Computed values

## Tl2Hg3S4 in C2/c
HSE06+D3 results
calculated band gap: 2.19 eV
measured: optical gap 2.05 eV (at an unstated temperature)

## nickelphosphide (trinickel phosphide)
revTPSS results
lattice constant a: 8.816 Å
lattice constant c: 4.314 Å
measured: a = 8.951, c = 4.386 Å (single crystal, 295 K, single-crystal X-ray diffraction)

## cubic silver tungstate
LAK results
volume: 15.2 Å³ per atom

## chalcopyrite cadmium germanium arsenide
r2SCANh results
volume: 25.1 Å³ per atom

## orthorhombic zirconium disilicide in Cmcm, orthorhombic
PBE+D3 results
bulk modulus: 137 GPa

## alpha-strontium aluminate, at the r2SCAN geometry
r2SCAN0 results
calculated least direct gap: 7.13 eV
measured: optical gap 6.5 eV (onset of fundamental absorption in VUV spectra)

## orthorhombic Sn3HgCs2S8 in P212121, orthorhombic
RPBE results
remark: it relaxed far from the starting structure
calculated band gap: 1.91 eV
measured: band gap 2.72 eV (orthorhombic)

## chalcopyrite silver gallium sulfide in I-42d, tetragonal
HSEsol results
bulk modulus: 74 GPa
measured: bulk modulus 60 GPa (chalcopyrite)

## tetragonal zirconium trialuminide
vdW-DF2 results
formation energy: -0.47 eV per atom
measured: formation enthalpy -196 kJ/mol (Knudsen effusion)

## calcite-type FeBO3 in R-3c
BEEF-vdW results
remark: without LO-TO splitting
highest zone-center phonon: 1141 cm⁻¹

## ceria (CeO2)
PBE+D3 results
highest phonon at Γ with LO-TO splitting: 522 cm⁻¹
LO phonon at Γ: 522 cm⁻¹
measured: zone-centre LO phonon 597 cm⁻¹ (fluorite)

## alpha-dicobalt silicide
revPBE results
lattice constant a: 4.918 Å
lattice constant b: 3.733 Å
lattice constant c: 7.070 Å
measured: a = 4.918, b = 3.738, c = 7.109 Å (diffraction, on the paper's own axes)

## monoclinic ZnCs2Ge3S8 in P21/c, monoclinic
optB86b-vdW results
remark: it relaxed far from the starting structure
volume: 27.0 Å³ per atom
measured: volume 27.55 Å³/atom (293 K, diffraction)

## trigonal Bi2SrO6 in P-31m, trigonal
PBEsol results
volume: 16.0 Å³ per atom
measured: volume 15.77 Å³/atom (diffraction)

## catangasite (CTGS)
optB86b-vdW results
elastic constant C33: 218 GPa
elastic constant C44: 30.5 GPa
elastic constant C66: 38.6 GPa
measured: C33 218.3 GPa (4.2 K, ultrasonic pulse-echo), C44 39.02 GPa (4.2 K, ultrasonic pulse-echo), C66 44.2 GPa (langasite type, single crystal, 298 K, resonance-antiresonance)

## monoclinic Li6Rb5B11O22 in C2, monoclinic
r2SCAN+D4 results
volume: 12.2 Å³ per atom
measured: volume 12.34 Å³/atom (153 K, diffraction)